Calculated properties

compound & space group & system & functional & volume [Å^3/atom] & measured \\
\hline
omega-phase titanium & - & +2% (10-10) biaxial strain & PET-OMAD-S (machine-learned potential) & 16.9 & unstrained Ti (P63/mmc): volume 17.64 Å³/atom (diffraction) \\
B2 IrAl & Pm-3m & - & r2SCAN meta-GGA & 13.4 & - \\
perovskite gadolinium scandium oxide & - & -1.5% strain applied along the [100] axis & PET-OMat-S (machine-learned potential) & 12.7 & unstrained GdScO3 (Pnma): volume 12.47 Å³/atom (diffraction) \\
Mo2V2Ge3Si5 & Amm2 & - & MACE-MPA-0 (machine-learned potential) & 13.8 & - \\
ordered W0.25Mo0.75Te2 & Pm & under an applied pressure of 8 GPa & PBE+D3(BJ) & 21.8 & - \\
PtPdEuAs2 & P4/nmm & - & MACE-MPA-0 (machine-learned potential) & 19.9 & - \\
HfVO4 & P21 & +1% biaxial strain in the (010) plane & DFT (PBE) & 11.5 & - \\
Zn3MgS2Se2 & P3m1 & +2% strain applied along the [1-100] axis & DFT (PBEsol) & 21.8 & - \\
aluminium nitride & - & - & CHGNet 0.3.0 (machine-learned potential) & 10.6 & volume 10.43 Å³/atom (diffraction) \\
Sn2PbBaO6 & P4/mmm & -1.6% strain applied along the [110] axis & r2SCAN meta-GGA & 13.8 & - \\
Ga5InN6 & Cm & - & SevenNet-l3i5 (machine-learned potential) & 12.4 & - \\
ScAuSe2 & I41/amd & - & DFT (PBE) & 22.8 & - \\